We ran r²SCAN on orthorhombic magnesium vanadium oxide (MgV2O5) [#63] and found that its volume is 13 Å3/atom.

When Fr3CsPt2H4 [Amm2] (+1.5% biaxial strain in the (100) plane) is calculated with r2SCAN+SOC, the volume is 28 Å3/atom.

When monoclinic CaCdH2O2F2 [#6] is calculated with GGA-PBEsol, the volume is 12 Å3/atom.

When Rb2AuF [R-3m] is calculated with SG4, the volume is 30 Å3/atom.

We ran r²SCAN on monoclinic ordered Mg0.5Cd0.5Te [#6] and found that its volume is 35 Å3/atom.

When orthorhombic Ge2Sc [#69] is calculated with GGA-PBEsol, the volume is 18 Å3/atom.

We ran HSE06 on trigonal intermetallic NbMoAl10 [#149] and found that its volume is 16 Å3/atom.

When rhombohedral ordered Cd0.8Hg0.2S0.2Se0.8 [#160] is calculated with HSE06, the volume is 28 Å3/atom.

When Ga2NAs [R3m] (at 3 GPa) is calculated with SCAN, the volume is 16 Å3/atom.

We ran r2SCAN+D4 on rhombohedral H3SBr [#160] (+1.5% uniaxial strain along [1-100]) and found that its volume is 15 Å3/atom.

When monoclinic ordered InP0.4As0.6 [#8] (at 1.5 GPa) is calculated with HSE06, the volume is 27 Å3/atom.

When orthorhombic intermetallic CuIrNi2Al4 [#25] is calculated with GGA-PBEsol, the volume is 12 Å3/atom.

We ran AM05 on trigonal Ta2Nb3CN4 [#156] and found that its volume is 11 Å3/atom.

We ran LDA on CaMg2Ag2 [I4/mmm] and found that its volume is 22 Å3/atom.

When fluorite CdF2 [#225] is calculated with HISS+SOC, the volume is 13 Å3/atom. In the lab, CdF2 (Fm-3m) shows a volume of 13.03 Å³/atom (diffraction).

When chalcopyrite ZnSnAs2 [#122] (+1% biaxial strain in the (001) plane) is calculated with PET-MAD-S 1.6 (machine-learned potential), the volume is 26 Å3/atom. In experiments on unstrained ZnSnAs2 (I-42d), the volume is 25.04 Å³/atom (diffraction).

We ran SOGGA on cubic intermetallic Sc2ZnAl [#225] and found that its volume is 18 Å3/atom.

We ran r2SCAN+D3(BJ)-ATM on rhombohedral gold silver chloride (AuAgCl6) [#148] (-1.5% biaxial strain in the (0001) plane) and found that its volume is 23 Å3/atom.

When orthorhombic ordered Ba0.75Ca0.25S [#65] is calculated with MS0, the volume is 31 Å3/atom.

We ran SevenNet-0 (machine-learned potential) on monoclinic strontium calcium cadmium oxide (Sr4CaCdO6) [#12] and found that its volume is 16 Å3/atom.

We ran TM on hexagonal osmium boride (OsB) [#187] and found that its volume is 10 Å3/atom.

We ran r2SCAN0 on In4N3P [Pm] and found that its volume is 17 Å3/atom.

When monoclinic ordered CsK0.5Rb0.5PtC2 [#8] (-2% biaxial strain in the (010) plane) is calculated with HSE06, the volume is 27 Å3/atom.

When tetragonal intermetallic TaNb2Mo2Rh [#107] (at 8 GPa) is calculated with N12, the volume is 16 Å3/atom.

When cubic intermetallic Ta6CuSn [#200] is calculated with SevenNet-0 (machine-learned potential), the volume is 18 Å3/atom.

When monoclinic lithium barium zirconium sulfide (Li2Ba2ZrS5) [#12] is calculated with PET-MAD-S 1.6 (machine-learned potential), the volume is 24 Å3/atom.

When B2AlP2As [I-4m2] is calculated with PET-OMat-S (machine-learned potential), the volume is 15 Å3/atom.

We ran vdW-DF-cx on NiAs-type TiS and found that its volume is 15 Å3/atom. In experiments on TiS (P63/mmc), the volume is 15.18 Å³/atom (diffraction).

When monoclinic tantalum niobium carbide (TaNb5C3) [#8] is calculated with mBEEF, the volume is 14 Å3/atom.

When orthorhombic mercury selenide (HgSe) [#62] (-2.25% biaxial strain in the (100) plane) is calculated with LDA, the volume is 25 Å3/atom. When unstrained HgSe (F-43m) is measured, the volume is 27.98 Å³/atom (diffraction).

We ran r2SCAN+D3(BJ) on hexagonal potassium gallium carbide (KGaC) [#194] and found that its volume is 18 Å3/atom.

When Ca2AuSb [P4/mmm] is calculated with AM05, the volume is 25 Å3/atom.